DFT results

Task: estimate the r2SCAN meta-GGA result for NbAuLi (#67).
Answer: calculated VBM–CBM gap 0.00 eV

Q: What does DFT-LDA give for RbScGeBr3Cl3 (P1)?
A: The calculated VBM–CBM gap is 2.83 eV.

Q: What does HSE12s give for Ca2Rh3As (#166)?
A: The calculated VBM–CBM gap is 0.00 eV.

Task: estimate the WC result for HfZr2Ru3 (#123).
Answer: calculated VBM–CBM gap 0.00 eV

Task: estimate the r2SCAN meta-GGA result for ZrMoAl6 (#123).
Answer: calculated VBM–CBM gap 0.00 eV

Task: estimate the LMBJ result for 2H-MoTe2 (#194) (+1.2% shear strain between [11-20] and [0001]) (remark: doubtful: the run may have ended in a false, metastable or unconverged electronic or spin state).
Answer: calculated VBM–CBM gap 0.78 eV
Experimentally, unstrained MoTe2 (2H hexagonal, P63/mmc) has a band gap of 0.83 eV.

Q: What does DFT (PBEsol) give for CuInSi2O6 (#155)?
A: The calculated VBM–CBM gap is 0.00 eV.

Q: What does SCAN give for Ba4Ge2SeS7 (P1) (on the lattice of Ba4Si2SeS7)?
A: The calculated VBM–CBM gap is 2.55 eV.

Task: estimate the HSE06 hybrid DFT result for NbTi2AlB (#123) (on the lattice of HfTi2AlB).
Answer: calculated VBM–CBM gap 0.00 eV

Q: What does PBEsol+D3(BJ) give for Ba3Zn2As4 (#12)?
A: The calculated VBM–CBM gap is 0.00 eV.

Q: What does DFT-LDA give for As2SSe2 (#166) (remark: doubtful: the gap is so narrow that the bands may be crossed or inverted)?
A: The calculated VBM–CBM gap is 0.13 eV.
When As2SSe2 (amorphous) is measured, the optical gap is 1.94 eV.

Task: estimate the GW (G₀W₀@r2SCAN) result for In2S3 (#167).
Answer: calculated VBM–CBM gap 1.42 eV
Experiment gives In2S3 (β, I41/amd) a band gap of 2.0 eV.

Task: estimate the HSE06 hybrid DFT result for MgZnO2 (R-3m).
Answer: calculated VBM–CBM gap 4.06 eV
When MgZnO2 (alloy, P63mc) is measured, the band gap is 4.5 eV (film).

Task: estimate the HSE06 hybrid DFT result for Ba3Sb2O8 (#166) (-1.2% biaxial strain in the (0001) plane).
Answer: calculated VBM–CBM gap 4.77 eV

Q: What does DFT-LDA give for C5H3ClN2O2 (#1) (at 2 GPa)?
A: The calculated VBM–CBM gap is 2.00 eV.

Task: estimate the HSE06+D3 result for AgCOBr (#31).
Answer: calculated VBM–CBM gap 3.98 eV

Task: estimate the DFT (PBEsol) result for AlB4N5 (#82) (at 2 GPa).
Answer: calculated VBM–CBM gap 3.82 eV

Task: estimate the HSE06 hybrid DFT result for chalcostibite CuSbS2 (-1.6% biaxial strain in the (001) plane).
Answer: calculated VBM–CBM gap 1.82 eV
In the lab, unstrained CuSbS2 (Pnma) shows a band gap of 1.5 eV.

Task: estimate the HSE06 hybrid DFT result for HfAuCuZn (#216).
Answer: calculated VBM–CBM gap 0.00 eV

Q: What does DFT-LDA give for InCuHfSe3 (Cmcm)?
A: The calculated VBM–CBM gap is 0.24 eV.

Task: estimate the HSE06 hybrid DFT result for In2Ga2PSbAs2 (#6) (on the lattice of In2Al2PSbAs2).
Answer: calculated VBM–CBM gap 0.56 eV

Task: estimate the HSE06 hybrid DFT result for SrI2 (#189).
Answer: calculated VBM–CBM gap 4.06 eV

Task: estimate the GW (G₀W₀@PBEsol) result for LaNbO4 (#36).
Answer: calculated VBM–CBM gap 4.47 eV
Measurements on LaNbO4 (C2/c) find an optical gap of 4.35 eV (from a fit that allows for excitons, at an unstated temperature, by diffuse reflectance, on a powder).

Task: estimate the DFT-LDA result for Zn4SSeTe2 (Cm) (+3% uniaxial strain along [010]).
Answer: calculated VBM–CBM gap 0.24 eV

Task: estimate the vdW-DF-C09 result for Sc3NiAl4 (#229).
Answer: calculated VBM–CBM gap 0.00 eV

Q: What does HSE06 hybrid DFT give for MnS2 (#166) (remark: doubtful)?
A: The calculated VBM–CBM gap is 0.30 eV.
Measurements on MnS2 (Pa-3) find a band gap of 2.0 eV (approximate value quoted from Zhou et al.).

Q: What does HSE06 hybrid DFT give for SnGe2SeTe2 (#156)?
A: The calculated VBM–CBM gap is 0.70 eV.

Task: estimate the MS-PBEl result for ZnHg3Te4 (#160).
Answer: calculated VBM–CBM gap 0.00 eV

Task: estimate the r2SCAN meta-GGA result for Al7InO12 (#6).
Answer: calculated VBM–CBM gap 3.39 eV

Task: estimate the revPBE0+SOC result for Mg3HgSe4 (R-3m).
Answer: calculated VBM–CBM gap 1.53 eV

Task: estimate the HISS+SOC result for La2GaAl2Ge (#187).
Answer: calculated VBM–CBM gap 0.00 eV

Task: estimate the r2SCAN meta-GGA result for Lu2Mg (#194) (on the lattice of Lu2In).
Answer: calculated VBM–CBM gap 0.00 eV